Computed values

| formula | space group | case | theory | remark | result | experiment |
|---|---|---|---|---|---|---|
| La$_{32}$N$_{31}$Te | Pm$\bar{3}$m | - | r2SCAN meta-GGA | - | V/N 19 Å3/atom | - |
| Chevrel-phase Mo$_{3}$Se$_{4}$ | - | - | r2SCAN+rVV10 | - | shear modulus μ 20 GPa; Young's modulus of elasticity 53 GPa | - |
| Cs4SrH6 | R-3c | - | an estimate of Ce³⁺'s light (PBEsol ΔSCF and a learned potential's force constants) | - | estimated Stokes shift of the Ce³⁺ emission 0.44 eV; estimated FWHM of each of the two Ce³⁺ emission bands at 300 K 361 meV | - |
| half-Heusler ThRhSb | - | - | r2SCAN meta-GGA | - | density ρ 10.07 g/cm³; E$_{compound}$ − E$_{competing}$ phases -118 meV atom⁻¹; cohesive energy 5.82 eV atom⁻¹ | - |
| RuTe$_{7}$Se$_{32}$(1$\bar{1}$0) slab | P1 | - | r2SCAN+rVV10 | may be polar | surface energy 0.2 J m⁻² | - |
| MnFe$_{3}$Al$_{4}$ | Im$\bar{3}$m | - | DFT (PBEsol) | - | shear modulus μ 112 GPa; Young's modulus of elasticity 278 GPa | - |
| OsIrAl$_{2}$ | Fm$\bar{3}$m | - | r2SCAN meta-GGA | - | incompressibility 255 GPa | - |
| Rb$_{2}$GeSe$_{3}$ | P$\bar{1}$ | - | r2SCAN meta-GGA | - | E$_{form}$ -1.0 eV atom⁻¹ | - |
| Ta$_{5}$VC$_{6}$ | C2/m | - | DFT (PBEsol) | - | E$_{form}$ -0.6 eV atom⁻¹ | - |
| La7Ru3 | Pnma | (071) surface | r2SCAN+rVV10 | - | surface energy 1.0 J m⁻² | - |
| Hf$_{5}$TiN$_{5}$(010) slab | C2/m | - | r2SCAN meta-GGA | - | WF 2.9 eV | - |
| ScCo$_{2}$Ga | Fm$\bar{3}$m | - | r2SCAN meta-GGA | - | incompressibility 106 GPa | - |
| Li$_{2}$TaO$_{3}$(105) slab | Immm | - | r2SCAN+rVV10 | - | WF 1.7 eV | - |
| LuAg$_{16}$Ga$_{7}$B$_{8}$Se$_{32}$(110) slab | I$\bar{4}$ | - | r2SCAN meta-GGA | - | surface energy 0.3 J m⁻² | - |
| Sc$_{2}$Co$_{5}$B$_{4}$(111) slab | Pbam | - | r2SCAN meta-GGA | - | surface energy 2.2 J m⁻² | - |
| IrV$_{3}$O$_{9}$(100) slab | C2/c | - | r2SCAN+U | - | anion-site hydrogen adsorption energy ΔE$_{ads}$ -1.17 eV | - |
| Y$_{3}$CuGeSe$_{7}$ | P6$_{3}$ | - | r2SCAN meta-GGA | - | ionisation energy of a hydrogen-like donor 28.9 meV; donor Bohr radius 15.1 Å; ε$_{static}$ (point-charge screening) 16.4 | - |
| MnIr$_{2}$(311) slab | Cmmm | - | r2SCAN meta-GGA | - | WF 5.1 eV | - |
| Ga2GeTe | I-42d | pair: Ge Te | a learned potential | - | lowest two-atom swap energy from a machine-learned potential (MLIP-relaxed cells, no DFT relaxation) 0.63 eV; energy above the parent crystal of the most favorable other chemical ordering, from a machine-learning interatomic potential in cells optimized by it and not by DFT (smallest cells, or any if clearly below the parent) 8 meV atom⁻¹ | - |
| AlSiCN | Pmc21 | - | G0W0@r2SCAN | - | calculated G0W0 band gap 3.37 eV | - |
| Ba5ScO6 | C2/m | (021) surface | r2SCAN meta-GGA | - | surface energy 0.4 J m⁻² | - |
| zinc blende GaBi(110) slab | - | - | r2SCAN meta-GGA | on (110), next to Bi and Ga | r²SCAN barrier height E$_{b}$ for dissociative chemisorption of gaseous H$_{2}$ 1.132 eV; r2SCAN dissociative adsorption energy of H$_{2}$ (adjacent fragments) 0.44 eV; r²SCAN transition state energy for dissociative chemisorption of H$_{2}$ 1.13 eV | - |
| LiAsSe2 | Cc | - | vdW-DF3-opt2 | - | V/N 21 Å3/atom | volume = 21.74 Å³/atom (100 K, diffraction) |
| 1T-TiS$_{2}$(0001) slab | - | - | r2SCAN meta-GGA | - | adsorption energy E$_{ads}$ of H at the r2SCAN level 0.37 eV | - |
| Ti$_{2}$TaSe$_{4}$ | C2/m | - | r2SCAN meta-GGA | - | density ρ 7.11 g/cm³; E$_{compound}$ − E$_{competing}$ phases 120 meV atom⁻¹; cohesive energy 5.01 eV atom⁻¹; DOS(E$_{F}$) 0.42 per eV per atom | - |
| Mg2SnSe4 | Pnma | (121) surface | r2SCAN+rVV10 | - | surface energy 0.5 J m⁻² | - |
| NbNi$_{12}$Sn$_{3}$ | P4/mmm | - | r2SCAN meta-GGA | - | density ρ 9.64 g/cm³; E$_{compound}$ − E$_{competing}$ phases -1 meV atom⁻¹; cohesive energy 4.68 eV atom⁻¹; DOS(E$_{F}$) 0.23 per eV per atom | - |
| FeGeSi$_{30}$ | P1 | Mg$_{i}$ | r2SCAN, against HSE06's band edges | - | position of the defect's donor level below E$_{CBM}$ 0.49 eV; distance of the deepest charge transition level from the closer band edge 0.49 eV | - |
| KTaOCl$_{4}$ | C2 | - | HSE06+D3 | - | net magnetic moment μ 0.0 Bohr magnetons per atom | - |
| TiNbIr$_{2}$ | P4/mmm | - | r2SCAN meta-GGA | - | V/N 15 Å3/atom | - |
| BaPr2CuO5 | P4/mbm | (101) surface | r2SCAN+rVV10 | 4f levels left out | ionization energy 3.5 eV | - |
| zincochromite (ZnCr$_{2}$O$_{4}$) | - | - | r2SCAN+U | - | incompressibility 199 GPa | bulk modulus = 183.1 GPa (spinel) |